Simulation summary

rock salt lead(II) telluride(001) surface, t_film = 16.4 Å by HSE06 => calculated band gap Eg 1.29 eV; vs expt.: bulk PbTe (rock salt, Fm-3m): band gap = 0.19 eV (4 K, earlier experiment)
Li3Ca [Pm-3m] by PBEsol => calculated band gap Eg 0.00 eV
Al3InSb3N [R3m] by TPSS => calculated band gap Eg 0.00 eV
LiF [Fm-3m] by LDA => calculated band gap Eg 9.77 eV; vs expt.: band gap = 13.6 eV (direct, at zone centre)
Sn2S3Se [P21/m], sheet, 1 layer by HSE06@PBE => calculated band gap Eg 1.85 eV
Li2AgBr3 [C2/m] by PBE => calculated band gap Eg 2.57 eV
CuPt-ordered In0.5Ga0.5P(11-20) surface [R3m], t_film = 8.1 Å by PBE => calculated band gap Eg 1.41 eV; vs expt.: bulk In0.5Ga0.5P (R3m): band gap = 1.8 eV (spontaneously ordered sample, approximate value)
ordered Ga0.75Al0.25As(010) surface [Cm], t_film = 8.2 Å by HSE06@PBE => calculated band gap Eg 1.71 eV; vs expt.: Ga0.75Al0.25As (alloy, F-43m): band gap = 1.81 eV (film, 300 K, direct, reflectivity)
BiSbTe3 [C2/m], nanosheet, number of layers: 2 by HSE06 => calculated band gap Eg 0.74 eV
Pb4SiGe [P4/mmm], (101) surface, 8.3 Å film by PBE => calculated band gap Eg 0.00 eV
Ta2O5 (tantala) [Cmmm] by HSE06@PBE => calculated band gap Eg 3.98 eV; vs expt.: Ta2O5 (phase not stated): band gap = 4.0 eV (approximate)
AlBN2(11-20) surface [P3m1], t_film = 7.1 Å by PBE0@PBE => calculated band gap Eg 4.02 eV
ordered In0.5Al0.5Sb(11-20) surface [R3m], t_film = 4.5 Å by PBE+D3 => calculated band gap Eg 1.23 eV
In4Te2SeS [Cm], sheet, 2 layers by HSE06 => calculated band gap Eg 1.41 eV
Mg2Si (magnesium silicide) [Fm-3m], (110) surface plane, t_film = 8.9 Å by RPBE => calculated band gap Eg 0.62 eV; vs expt.: bulk Mg2Si (Fm-3m): band gap = 0.78 eV (0 K)
NbV2Si6(001) surface [C222], t_film = 19.3 Å by PBE => calculated band gap Eg 0.00 eV
orthorhombic nickel germanide(010) surface [Pnma], t_film = 3.5 Å by revPBE => calculated band gap Eg 0.00 eV
ordered MnS0.5Te0.5(11-20) surface [R3m], t_film = 6.3 Å by PBEsol => calculated band gap Eg 0.00 eV
monoclinic HfO2 [P21/c], (001) surface, 5.2 Å film by PBE => calculated band gap Eg 4.37 eV; vs expt.: bulk HfO2 (monoclinic, P21/c): band gap = 6.0 eV (approximate)
ScAl2InO6 [R3] by GW (G0W0@PBE) => calculated band gap Eg 5.60 eV
ordered In0.25Ga0.75P(11-20) surface [P3m1], t_film = 4.0 Å by HSE06@PBE => calculated band gap Eg 2.68 eV
Al5BN6 [P-62m] by rev-vdW-DF2 => calculated band gap Eg 2.22 eV
ordered Hg0.5Mg0.5Se [P3m1] by HSE06@PBE => calculated band gap Eg 1.09 eV
IrPd2NiGe2(001) surface [P-4m2], t_film = 6.4 Å by LDA => calculated band gap Eg 0.00 eV
cubic cesium zirconium iodide(111) surface, t_film = 13.3 Å by HSE06@PBE => calculated band gap Eg 3.08 eV
PbO, sheet by RPBE => calculated band gap Eg 2.40 eV
Ge3Si [P3m1] by HSE06 => calculated band gap Eg 0.66 eV
NbPdSi(001) surface [Pnma], t_film = 3.7 Å by PBEsol => calculated band gap Eg 0.00 eV
HfWO4 [Pmn21] by LDA => calculated band gap Eg 0.00 eV
rock salt silver(I) chloride(001) surface, t_film = 21.8 Å by PBE0@PBE => calculated band gap Eg 3.19 eV; vs expt.: bulk AgCl (Fm-3m): band gap = 3.25 eV (4.2 K, optical absorption)
ScAlN2 [P4/mmm] by HSE06 => calculated band gap Eg 1.83 eV
LiCuS(11-20) surface [P6_3/mmc], t_film = 9.7 Å by B3LYP => calculated band gap Eg 3.79 eV; vs expt.: LiCuS (phase not stated): optical gap = 2.5 eV (assuming forbidden direct transition, sputtered film, optical transmission and reflection)